DFT results

| formula | symmetry | system | experiment | functional | average volume per atom [A^3/atom] |
|---|---|---|---|---|---|
| ordered ScAl0.5Ga0.5O3 | No. 8 | - | - | PBEsol | 11.5 |
| Cs2AgInCl6 double perovskite | Fm-3m | +1% uniaxial strain along [111] | unstrained Cs2AgInCl6 (Fm-3m): volume 28.68 Å³/atom (213 K, diffraction) | PBEsol | 28.1 |
| B2 ScCu | - | - | volume 17.26 Å³/atom (diffraction) | PET-OMAD-S (machine-learned potential) | 16.5 |
| ordered TiGa0.25Al0.75 | No. 47 | biaxial ε_∥ = +0.5%, (010) plane | - | PBE | 16.2 |
| ordered Mg0.5Cd0.5Sn0.5Ge0.5O3 | No. 146 | - | - | SevenNet-0 (machine-learned potential) | 11.4 |
| ordered GaP0.2As0.8 | No. 82 | - | - | MACE-MPA-0 (machine-learned potential) | 23.0 |
| Si3Ge5 | Cm | +1.5% biaxial strain in the (001) plane | - | GFN1-xTB (tight binding) | 23.8 |
| Ni3Cd3AlAs | No. 25 | external pressure of 7.5 GPa | - | PET-OMat-S (machine-learned potential) | 15.0 |
| TaSbSe5 | No. 107 | - | - | MACE-MPA-0 (machine-learned potential) | 47.3 |
| ordered PtNiGe0.5Si1.5 | No. 6 | - | - | PET-OMat-S (machine-learned potential) | 14.2 |
| ordered Nb0.5Ta0.5Si0.5Ge0.5 | No. 25 | external pressure of 16 GPa | - | PBE | 15.3 |
| La3NbO7 | No. 63 | +2.4% uniaxial deformation along [100] | unstrained La3NbO7 (Cmcm): volume 15.01 Å³/atom (diffraction) | r2SCAN | 15.0 |
| Zr2CrCN2 | No. 164 | - | - | PET-OMat-S (machine-learned potential) | 11.3 |
| YBaCuFeO5 | No. 99 | biaxial ε_∥ = -1.5%, (001) plane | - | PET-OMat-S (machine-learned potential) | 13.4 |
| chromium monosilicide | No. 194 | AFM, alternating (0001) planes | CrSi (P213): volume 12.33 Å³/atom (diffraction) | PBE | 17.1 |
| SnSi4C5 | Cm | +1% uniaxial strain along [010] | - | PET-OMAD-S (machine-learned potential) | 11.4 |